In$_2$GaAlN$_4$ in P3m1 | DFT (r2SCAN) | calculated minimum direct energy gap: 0.833 eV
cubic aluminium antimonide, -3% [111] uniaxial strain | DFT-PBE | calculated minimum direct energy gap: 1.156 eV; vs measured: AlSb (F-43m): smallest direct gap 2.22 eV (single crystal, 300 K, p-type, electroreflectance)
trilithium bismuthide in P6$_3$/mmc | HSE06@PBE | calculated minimum direct energy gap: 1.512 eV
SnBi$_2$Se$_4$, sheet | r2SCAN+rVV10 | calculated minimum direct energy gap: 0.366 eV
zinc-blende carborundum, +2% [001] uniaxial strain | GW (G0W0 from LDA) | calculated minimum direct energy gap: 5.671 eV; vs measured: unstrained SiC (3C, F-43m): smallest direct gap 6.0 eV (298 K)
SrAl$_2$HfO$_6$ in P4/mmm | DFT-PBEsol | calculated minimum direct energy gap: 2.829 eV
MgZnO2 in R-3m, -2% uniaxial strain along [0001] | HSEsol | calculated minimum direct energy gap: 4.124 eV; vs measured: MgZnO2 (alloy, P63mc): band gap 4.5 eV (film)
HgZn$_3$S$_4$ in Pm, (010) biaxial strain, ε = +2% | HSE06@PBE | calculated minimum direct energy gap: 1.947 eV